Computed values

Within optB88-vdW, the Ir-Cu-Al compound IrCu₃Al₈ (space group C2, No. 5) (remark: doubtful: it includes the strain energy of another functional's geometry) is found to have a formation energy of -0.33 eV atom⁻¹. Within SCAN, ZnCd₂F₂Br₄ (space group P4/mmm, No. 123) (remark: doubtful: it includes the strain energy of another functional's geometry) is found to have a formation energy of -1.42 eV atom⁻¹. Within GGA-PBE, the zirconium iron telluride Zr₆FeTe₂ (space group P6̄2m, No. 189) is found to have a computed band-gap energy of 0.00 eV. Within GGA-PBEsol, ordered Ge₀.₇₅Sn₀.₂₅ (space group P3̄m1, No. 164) ((0001) plane strained biaxially by +1.6%) is found to have a minimum optical phonon frequency ω_min at the Γ point (imaginary modes negative) of 34.48 cm⁻¹. Within MACE-MPA-0 (machine-learned potential), the Co-Au-Sn compound CoAuSn₈ (space group C222, No. 21) is found to have a formation energy of -0.07 eV atom⁻¹. Within GGA-PBEsol, ordered W₀.₇₅Mo₀.₂₅Si₂ (space group C2/m, No. 12) (pressure: 2.5 GPa) is found to have an a-axis length of 12.35 angstrom, a lattice constant b of 3.191 angstrom, a unit-cell parameter c of 8.432 angstrom, a mass per unit volume of 9.110 g/cm3, a mean distance to the closest neighbouring atom of 2.589 angstrom and a shortest W–neighbor distance in the first coordination shell of 2.600 angstrom. zinc-blende InAs (space group F4̄3m, No. 216) (uniaxial strain ε = +1% along [001]) was studied in r²SCAN (remark: doubtful: so small a gap may close between the k-points), where its computed band-gap energy equals 0.04 eV. Experimentally, unstrained InAs (zinc blende, F-43m) has a band gap of 0.42 eV. Within GGA-PBEsol, the barium strontium titanium oxide BaSrTi₂O₆ (space group P4/mmm, No. 123) (using the BaCaTi₂O₆ cell parameters) is found to have a polycrystalline shear modulus in the Voigt-Reuss-Hill approximation of 120.1 GPa, a modulus of elasticity (Hill average) of 299.7 GPa, an elastic stiffness constant C11 of 356.7 GPa, an elastic stiffness constant C12 of 120.2 GPa and an elastic stiffness constant C13 of 116.0 GPa. Within DFT-LDA, ordered Cd₀.₇₅Zn₀.₂₅S (space group P4̄3m, No. 215) is found to have a B_0 of 73 GPa. Within GGA-PBEsol, HfSiO4 (space group Pmn21) is found to have a computed lowest direct band-gap energy E_dir of 2.908 eV. Within GGA-PBEsol, collinsite (Ca₂MgH₄P₂O₁₀) is found to have a hole eff. mass (directional harmonic avg.) of 2.886 m₀. Rb₆ClBr₅ (space group C2/m, No. 12) ((100) plane strained biaxially by +1%) was studied in GGA-PBEsol (remark: doubtful), where its hole eff. mass (directional harmonic avg.) equals 1.111 m₀.